Ba3MgTa2O9 in P-3m1
functional: an optimally tuned hybrid with spin-orbit coupling
theoretical band-gap energy: 5.48 eV

tetragonal SnBa₃O₅ in P4/ncc
functional: HSE06
theoretical band-gap energy: 3.39 eV

orthorhombic CdNa₂Cl₄ in Pbam
functional: HSE06
theoretical band-gap energy: 5.12 eV

perovskite SnBaO₃
functional: an optimally tuned hybrid with spin-orbit coupling
theoretical band-gap energy: 3.27 eV
observed: band gap 2.99 eV (cubic perovskite, single crystal, 298 K, indirect, melt-grown, undoped, optical absorption)

orthorhombic VAgRb₂Se₄ in Fddd
functional: DD-RSH-CAM with spin-orbit coupling
theoretical band-gap energy: 2.67 eV

monoclinic CdGeI₄ in C2/m
functional: G0W0 with spin-orbit coupling
theoretical band-gap energy: 2.93 eV

monoclinic WYN₃ in C2/c
functional: HSE06
theoretical band-gap energy: 3.38 eV

tetragonal SnZnK₂Se₄ in I4̄2m
functional: HSE06
theoretical band-gap energy: 2.77 eV

Mg2SCl2 in P-3m1
functional: HSE06
theoretical band-gap energy: 5.15 eV

hexagonal Ti₃SiN₂ in P6₃/mmc
functional: r2SCAN
theoretical band-gap energy: 0.00 eV

NaAgO in I4/mmm
functional: r2SCAN
theoretical band-gap energy: 1.59 eV

Ba2GeAs2 in P21/c
functional: HSE06
theoretical band-gap energy: 0.92 eV

tetragonal Ag₆GeO₈Se in I4₁/amd
functional: r2SCAN
theoretical band-gap energy: 0.00 eV

cubic Ir₃Th in Pm3̄m
functional: r2SCAN
theoretical band-gap energy: 0.00 eV
observed: Ir3Th (phase not stated): band gap 0 eV (a metal, no gap)

monoclinic Ga₂SrAs₂ in P2/m
functional: DD-RSH-CAM with spin-orbit coupling
theoretical band-gap energy: 0.91 eV

orthorhombic TiRb₂As₂O₈ in Pnma
functional: HSE06
theoretical band-gap energy: 5.74 eV

monoclinic BaSe₂S in P2₁
functional: r2SCAN
theoretical band-gap energy: 1.48 eV

tetragonal Bi₃TlO₄Cl₂ in P4/mmm
functional: HSEsol
theoretical band-gap energy: 1.94 eV

tetragonal Ga₄GeSb₂Te in I4̄2m
functional: r2SCAN+rVV10
theoretical band-gap energy: 0.56 eV

Zn16Hf7OsO32 in C2/m
functional: r2SCANh
theoretical band-gap energy: 1.98 eV

tetragonal ordered Cd₀.₅Zn₀.₅S in P4̄m2
functional: DD-RSH-CAM with spin-orbit coupling
theoretical band-gap energy: 3.17 eV

Li7VAs4 in C2/c
functional: HSE06
theoretical band-gap energy: 1.68 eV

orthorhombic TaZn₂N₃ in Cmc2₁
functional: an optimally tuned hybrid with spin-orbit coupling
theoretical band-gap energy: 3.71 eV
observed: TaZn2N3 (alloy, P63mc): band gap 2.4 eV (film, UV-Vis absorption)

monoclinic Ba₂SiSe₄ in P2₁/m
functional: HSE06
theoretical band-gap energy: 3.29 eV